Calculated properties

We ran evGW0@PBEsol on Ge2SbScTe5 (P3m1) (biaxial ε_∥ = -1%, (0001) plane) and found that its calculated E_gap is 0.63 eV.
When CoPtPd2Si5 (P3m1) (-1.5% uniaxial strain along [0001]) is calculated with AM05, the calculated E_gap is 0.00 eV.
When CTe2 (Ibam) (initial space group: Ibam) is calculated with MS-PBEl, the calculated E_gap is 0.32 eV.
We ran DFT-r2SCAN on CdHfNi4 (F-43m) and found that its calculated E_gap is 0.00 eV.
We ran HISS on B2Fe2Mg (I4/mmm) and found that its calculated E_gap is 0.00 eV.
When LaSi2Zn (P21/m) (uniaxially strained by -0.75% along [100]) is calculated with DFT-PBEsol, the calculated E_gap is 0.00 eV.
We ran DFT-PBEsol on Cu4HgSe4Sn2Te4Zn (Amm2) and found that its calculated E_gap is 0.00 eV.
We ran rev-vdW-DF2 on SSeW (P3m1) and found that its calculated E_gap is 0.65 eV. Experimentally, SSeW (R3m) has an optical gap of 1.84 eV (film, 1 layer, photoluminescence band centre).